DFT results

| crystal | space group | system | method | remark | result | measured |
|---|---|---|---|---|---|---|
| ordered Hf₁.₅Zr₁.₅Al₃C₅ | P3̄m1 | - | PET-OMAD-S (machine-learned potential) | - | Hill-averaged shear modulus GH 147.6 GPa; polycrystalline Young's modulus (Hill) 353.7 GPa; stiffness matrix element C11 390.6 GPa; stiffness matrix element C12 121.8 GPa; stiffness matrix element C13 96.82 GPa; stiffness matrix element C33 351.7 GPa | - |
| BiSb₅Se₆ | P3m1 | - | MACE-MPA-0+D3(BJ) (machine-learned potential) | - | Hill-averaged shear modulus GH 17.41 GPa; polycrystalline Young's modulus (Hill) 45.87 GPa; stiffness matrix element C11 73.00 GPa; stiffness matrix element C12 29.99 GPa; stiffness matrix element C13 31.78 GPa; stiffness matrix element C33 49.77 GPa | - |
| antifluorite dimagnesium plumbide | - | - | SevenNet-0 (machine-learned potential) | - | Hill-averaged shear modulus GH 13.61 GPa; polycrystalline Young's modulus (Hill) 35.81 GPa; stiffness matrix element C11 46.72 GPa; stiffness matrix element C12 25.21 GPa; stiffness matrix element C44 15.93 GPa; Hill-averaged Poisson ratio 0.316 | shear modulus 28.4 GPa (Voigt average from measured stiffnesses), Young's modulus 68.2 GPa, C11 71.7 GPa, C12 22.1 GPa, C44 30.9 GPa, Poisson's ratio 0.21 |
| ordered BeCdSe₁.₅Te₀.₅ | Pmm2 | - | PBE | - | Hill-averaged shear modulus GH 24.88 GPa; polycrystalline Young's modulus (Hill) 64.66 GPa; Hill-averaged Poisson ratio 0.299; polycrystalline longitudinal sound velocity 4.102 km/s; isotropic aggregate VS 2.194 km/s | - |
| AlB2-type hafnium diboride | - | - | MACE-MPA-0 (machine-learned potential) | - | Hill-averaged shear modulus GH 228.4 GPa; polycrystalline Young's modulus (Hill) 521.2 GPa; stiffness matrix element C11 546.5 GPa; stiffness matrix element C12 75.49 GPa; stiffness matrix element C13 129.5 GPa; stiffness matrix element C33 421.2 GPa | shear modulus 228 GPa, Young's modulus 480 GPa (hexagonal) |
| columbite-type stannic oxide | - | - | PBE | - | Hill-averaged shear modulus GH 75.78 GPa; polycrystalline Young's modulus (Hill) 194.9 GPa; Hill-averaged Poisson ratio 0.286; polycrystalline longitudinal sound velocity 6.173 km/s; isotropic aggregate VS 3.379 km/s | SnO2 (P42/mnm): shear modulus 98 GPa (polycrystal, ultrasonic), Young's modulus 263 GPa (298 K), Poisson's ratio 0.29 (298 K), longitudinal speed of sound 7.046 km/s (single crystal, Voigt-Reuss-Hill average of ultrasonic elastic constants), transverse speed of sound 3.809 km/s (single crystal, Voigt-Reuss-Hill average of ultrasonic elastic constants) |
| HfMoN₂ | P6̄ | - | MACE-MPA-0 (machine-learned potential) | - | Hill-averaged shear modulus GH 53.83 GPa; polycrystalline Young's modulus (Hill) 148.3 GPa; stiffness matrix element C11 265.7 GPa; stiffness matrix element C12 176.6 GPa; stiffness matrix element C13 152.6 GPa; stiffness matrix element C33 323.1 GPa | - |
| AgYS₂ | R3̄m | - | PET-MAD-S 1.6 (machine-learned potential) | - | Hill-averaged shear modulus GH 19.98 GPa; polycrystalline Young's modulus (Hill) 55.47 GPa; stiffness matrix element C11 146.8 GPa; stiffness matrix element C12 67.96 GPa; stiffness matrix element C13 58.98 GPa; stiffness matrix element C33 97.80 GPa | - |
| sodium magnesium trifluoride | Pnma | - | PET-MAD-S 1.6 (machine-learned potential) | - | Hill-averaged shear modulus GH 46.50 GPa; polycrystalline Young's modulus (Hill) 116.7 GPa; Hill-averaged Poisson ratio 0.255; polycrystalline longitudinal sound velocity 6.728 km/s; isotropic aggregate VS 3.858 km/s; ΘD (elastic) 572.2 K | shear modulus 46.7 GPa (perovskite, 298 K, Voigt-Reuss-Hill average) |
| Pb4C3Ge | P-43m | - | MACE-MPA-0 (machine-learned potential) | - | Hill-averaged shear modulus GH 25.80 GPa; polycrystalline Young's modulus (Hill) 68.45 GPa; stiffness matrix element C11 85.43 GPa; stiffness matrix element C12 55.84 GPa; stiffness matrix element C44 37.45 GPa; Hill-averaged Poisson ratio 0.326 | - |
| InAlSb2 | P-4m2 | on the lattice of GaAlSb2 | PET-OMat-S (machine-learned potential) | - | Hill-averaged shear modulus GH 20.00 GPa; polycrystalline Young's modulus (Hill) 54.53 GPa; stiffness matrix element C11 99.58 GPa; stiffness matrix element C12 42.47 GPa; stiffness matrix element C13 58.08 GPa; stiffness matrix element C33 81.22 GPa | - |
| Sr₃PSb | Pmm2 | - | PET-OMAD-S (machine-learned potential) | - | Hill-averaged shear modulus GH 12.59 GPa; polycrystalline Young's modulus (Hill) 32.76 GPa | - |
| Ba2ZrHfO6 | Fm-3m | on the lattice of Ba2ZrTiO6 | PBEsol | - | Hill-averaged shear modulus GH 121.3 GPa; polycrystalline Young's modulus (Hill) 307.9 GPa; stiffness matrix element C11 441.9 GPa; stiffness matrix element C12 112.4 GPa; stiffness matrix element C44 98.68 GPa | - |
| ordered Sc₀.₅In₀.₅N | R3̄m | - | PET-MAD-S 1.6 (machine-learned potential) | - | Hill-averaged shear modulus GH 124.4 GPa; polycrystalline Young's modulus (Hill) 308.8 GPa; stiffness matrix element C11 387.8 GPa; stiffness matrix element C12 112.3 GPa; stiffness matrix element C13 98.15 GPa; stiffness matrix element C33 393.3 GPa | - |
| InLiO | P4/mmm | - | SevenNet-l3i5 (machine-learned potential) | - | Hill-averaged shear modulus GH 51.62 GPa; polycrystalline Young's modulus (Hill) 128.8 GPa; ω_max(Γ) of the simulation cell 430.1 cm-1 | - |
| Ni₂TlAl | P4/mmm | - | MACE-MPA-0 (machine-learned potential) | - | Hill-averaged shear modulus GH 40.65 GPa; polycrystalline Young's modulus (Hill) 110.2 GPa; stiffness matrix element C11 187.2 GPa; stiffness matrix element C12 64.85 GPa; stiffness matrix element C13 121.2 GPa; stiffness matrix element C33 167.4 GPa | - |
| manganese metal | Im3̄m | - | PBE | not the ground state; doubtful | Hill-averaged shear modulus GH 57.60 GPa; polycrystalline Young's modulus (Hill) 160.5 GPa; stiffness matrix element C11 265.6 GPa | Mn (I-43m): shear modulus 76.5 GPa; Mn (cubic): Young's modulus 198 GPa |
| lithium fluoride | Fm3̄m | - | PBE | - | Hill-averaged shear modulus GH 49.30 GPa; polycrystalline Young's modulus (Hill) 117.7 GPa; Hill-averaged Poisson ratio 0.193; polycrystalline longitudinal sound velocity 7.187 km/s; isotropic aggregate VS 4.432 km/s | shear modulus 48 GPa (cubic, 293 K, polycrystal average from single-crystal data), Young's modulus 110 GPa, Poisson's ratio 0.22 (rocksalt, single crystal), longitudinal speed of sound 7.2 km/s (298 K), transverse speed of sound 4.29 km/s (298 K) |
| rock-salt YTe | Fm-3m | - | PET-MAD-S 1.6 (machine-learned potential) | - | Hill-averaged shear modulus GH 16.85 GPa; polycrystalline Young's modulus (Hill) 46.30 GPa; stiffness matrix element C11 147.7 GPa; stiffness matrix element C12 17.99 GPa; stiffness matrix element C44 3.51 GPa | - |
| CaSnO₂ | P4mm | - | r2SCAN | - | Hill-averaged shear modulus GH 13.54 GPa; polycrystalline Young's modulus (Hill) 36.22 GPa; stiffness matrix element C11 86.63 GPa; stiffness matrix element C12 77.03 GPa; stiffness matrix element C13 17.44 GPa | - |
| FeCo₂Pt | Pmm2 | - | MACE-MPA-0 (machine-learned potential) | - | Hill-averaged shear modulus GH 67.84 GPa; polycrystalline Young's modulus (Hill) 182.1 GPa; Hill-averaged Poisson ratio 0.342; polycrystalline longitudinal sound velocity 4.833 km/s; isotropic aggregate VS 2.368 km/s; ΘD (elastic) 339.8 K | - |
| ordered MgS₀.₅Te₀.₅ | P3m1 | - | PET-OMat-S+D3(BJ) (machine-learned potential) | - | Hill-averaged shear modulus GH 12.64 GPa; polycrystalline Young's modulus (Hill) 34.66 GPa; stiffness matrix element C11 64.83 GPa; stiffness matrix element C12 39.66 GPa; stiffness matrix element C13 32.59 GPa; stiffness matrix element C33 65.03 GPa | - |
| Fe₃Co₂Ni | P3̄m1 | - | EAM (force field) | - | Hill-averaged shear modulus GH 59.23 GPa; polycrystalline Young's modulus (Hill) 158.9 GPa; stiffness matrix element C11 294.2 GPa; stiffness matrix element C12 120.9 GPa; stiffness matrix element C13 86.88 GPa; stiffness matrix element C33 330.0 GPa | - |
| barium aluminum tantalate | P4/mmm | - | LDA | - | Hill-averaged shear modulus GH 122.0 GPa; polycrystalline Young's modulus (Hill) 300.0 GPa; stiffness matrix element C11 366.6 GPa; stiffness matrix element C12 112.5 GPa; stiffness matrix element C13 114.6 GPa | - |
| Ir3VO6 | R3 | - | CHGNet 0.3.0 (machine-learned potential) | - | Hill-averaged shear modulus GH 39.07 GPa; polycrystalline Young's modulus (Hill) 109.4 GPa; stiffness matrix element C11 284.8 GPa; stiffness matrix element C12 224.2 GPa; stiffness matrix element C13 164.5 GPa; stiffness matrix element C33 162.6 GPa | - |
| cubic vanadium mononitride | - | - | PET-OMat-S (machine-learned potential) | - | Hill-averaged shear modulus GH 148.0 GPa; polycrystalline Young's modulus (Hill) 378.1 GPa; stiffness matrix element C11 572.9 GPa; stiffness matrix element C12 138.0 GPa; stiffness matrix element C44 113.9 GPa; Hill-averaged Poisson ratio 0.277 | shear modulus 142 GPa (NaCl type), Young's modulus 357 GPa (NaCl type); VN (Fm-3m): C44 133 GPa (film, line-focus acoustic microscopy), Poisson's ratio 0.256 (film, VRH average of measured elastic constants); VN (cubic, Fm-3m): C11 530 GPa (epitaxial single-crystal film on MgO(001), 1.2 um thick, SAW velocity directional variation), C12 121 GPa (epitaxial single-crystal film on MgO(001), 1.2 um thick, SAW velocity directional variation) |
| AgPd₆AuSn₄ | C2/m | - | PET-OMAD-S (machine-learned potential) | - | Hill-averaged shear modulus GH 26.56 GPa; polycrystalline Young's modulus (Hill) 74.84 GPa | - |
| Ga3PAs2 | P3m1 | - | PBEsol | - | Hill-averaged shear modulus GH 46.24 GPa; polycrystalline Young's modulus (Hill) 114.8 GPa; stiffness matrix element C11 143.4 GPa; stiffness matrix element C12 43.23 GPa; stiffness matrix element C13 34.73 GPa | - |
| SnNF | F4̄3m | - | PET-MAD-S 1.6 (machine-learned potential) | - | Hill-averaged shear modulus GH 62.65 GPa; polycrystalline Young's modulus (Hill) 167.0 GPa; stiffness matrix element C11 386.7 GPa; stiffness matrix element C12 56.16 GPa; stiffness matrix element C44 28.23 GPa; Hill-averaged Poisson ratio 0.333 | - |
| NbHf₂MoC₄ | Cmm2 | - | MACE-MPA-0 (machine-learned potential) | - | Hill-averaged shear modulus GH 56.24 GPa; polycrystalline Young's modulus (Hill) 158.0 GPa | - |
| CaSrSn2O6 | Fm-3m | - | PBEsol | - | Hill-averaged shear modulus GH 91.71 GPa; polycrystalline Young's modulus (Hill) 231.1 GPa; energy relative to the P4/mmm phase 1.15 meV atom⁻¹; Hill-averaged Poisson ratio 0.260; polycrystalline longitudinal sound velocity 6.974 km/s | - |
| Co₂Ni₂Cu | R3m | - | PET-OMat-S (machine-learned potential) | - | Hill-averaged shear modulus GH 83.55 GPa; polycrystalline Young's modulus (Hill) 217.8 GPa; stiffness matrix element C11 331.9 GPa; stiffness matrix element C12 131.8 GPa; stiffness matrix element C13 97.79 GPa; stiffness matrix element C33 344.6 GPa | - |